First-principles data

crystal & symmetry & system & observed & theory & remark & result \\
\hline
Y2O2(O2) & C2/m & - & - & HSE06 & - & lattice thermal conductivity along a at 300 K by the Boltzmann equation in HSE06 17.56 W/(m K); lattice thermal conductivity along b at 300 K by the Boltzmann equation in HSE06 17.82 W/(m K); lattice thermal conductivity along c at 300 K by the Boltzmann equation in HSE06 15.25 W/(m K); free path beyond which half of the heat is carried at 300 K by the Boltzmann equation in HSE06 43.2 nm; mean lattice thermal conductivity with one isotope of each element at 300 K by the Boltzmann equation in HSE06 16.94 W/(m K); share of the heat-carrying phonons' scattering that is by four-phonon collisions at 300 K by the Boltzmann equation in HSE06 3.3 % \\
CuMoO4-III & P-1 & - & bulk modulus = 68 GPa (γ, powder, third-order Birch-Murnaghan fit, B0' = 3.1, high-pressure XRD) & r²SCAN+U & - & bulk modulus 110 GPa \\
rhombohedral ScYSbSe & R3m & - & - & r2SCAN & - & density 5.59 g/cm³; energy above competing phases 48 meV/atom; cohesive energy 4.88 eV/atom; states at Fermi level 0.43 per eV per atom \\
rhombohedral Sn$_{16}$RbSi$_{3}$Sb$_{3}$ & R3m & - & - & r2SCAN & - & shear modulus 21 GPa; Young's modulus 51 GPa \\
ZnTa2O6 & R3 & - & - & HSEsol, of the electrons alone, at long wavelengths & - & refractive index 2.146; birefringence 0.011 \\
tetragonal LaB$_{2}$C$_{2}$ & P4/mbm & - & - & r2SCAN & - & density 5.27 g/cm³; energy above competing phases -87 meV/atom; cohesive energy 6.83 eV/atom; states at Fermi level 0.18 per eV per atom \\
hexagonal scandium(II) oxide & P6$_{3}$/mmc & - & - & r2SCAN & - & resistivity at 300 K of a square wire 8 nm wide in r2SCAN 17.2 μΩ cm \\
triclinic Rh$_{5}$TlS$_{8}$ & P-1 & temperature: 600, bands: hse06, carriers: holes, doping: 19 & - & strained cells' stresses (r²SCAN) & - & longitudinal modulus, as AMSET was given it 119 GPa \\
MnFeN2 & P-4m2 & double counting: fixed, bands: r2scan, kelvin: 600 & - & r²SCAN+DMFT at 600 K with a fixed double counting & with mostly assumed scattering & paramagnet's electronic thermal conductivity at 600 K by DMFT 12.8 W/(m K) \\
orthorhombic ReTi$_{2}$Si & Ama2 & - & - & PBEsol & - & bulk modulus 205 GPa \\
orthorhombic zirconium orthosilicate & Cmcm & temperature: 300 & ZrSiO4 (zircon, I41/amd): thermal conductivity = 0.0401 W/(cm K) (single crystal, in the basal plane, 318.7 K, natural crystal with some impurity) & r2SCAN & - & lattice thermal conductivity in its best direction at 300 K by the Boltzmann equation in r2SCAN 8.16 W/(m K); mean lattice thermal conductivity with one isotope of each element at 300 K by the Boltzmann equation in r2SCAN 6.56 W/(m K); share of the heat-carrying phonons' scattering that is by four-phonon collisions at 300 K by the Boltzmann equation in r2SCAN 9.7 %; free path beyond which half of the heat is carried at 300 K by the Boltzmann equation in r2SCAN 17.6 nm; lattice thermal conductivity along a at 300 K by the Boltzmann equation in r2SCAN 7.52 W/(m K); lattice thermal conductivity along b at 300 K by the Boltzmann equation in r2SCAN 3.84 W/(m K) \\
hexagonal GaPd$_{2}$Li (10-13) & P6$_{3}$/mmc & - & - & r2SCAN & - & work function 4.07 eV \\
monoclinic WSn$_{4}$O$_{11}$ & P2$_{1}$/c & - & - & r2SCAN & - & calculated band gap 2.58 eV \\
trigonal Zr$_{11}$KN$_{12}$ & P-3m1 & - & - & r2SCAN & - & density 6.66 g/cm³; energy above competing phases 15 meV/atom; cohesive energy 6.87 eV/atom; states at Fermi level 0.25 per eV per atom \\
monoclinic Se$_{8}$S & C2 & - & - & r2SCAN & - & density 4.22 g/cm³; energy above competing phases 9 meV/atom; cohesive energy 2.57 eV/atom \\
tetragonal scandium orthoniobate & I-4m2 & - & ScNbO4 (monoclinic wolframite-type, P2/c): band gap = 4.8 eV (powder, UV-vis diffuse reflectance) & HSE06 & - & calculated least direct gap 3.79 eV; density 4.28 g/cm³; energy above competing phases 24 meV/atom \\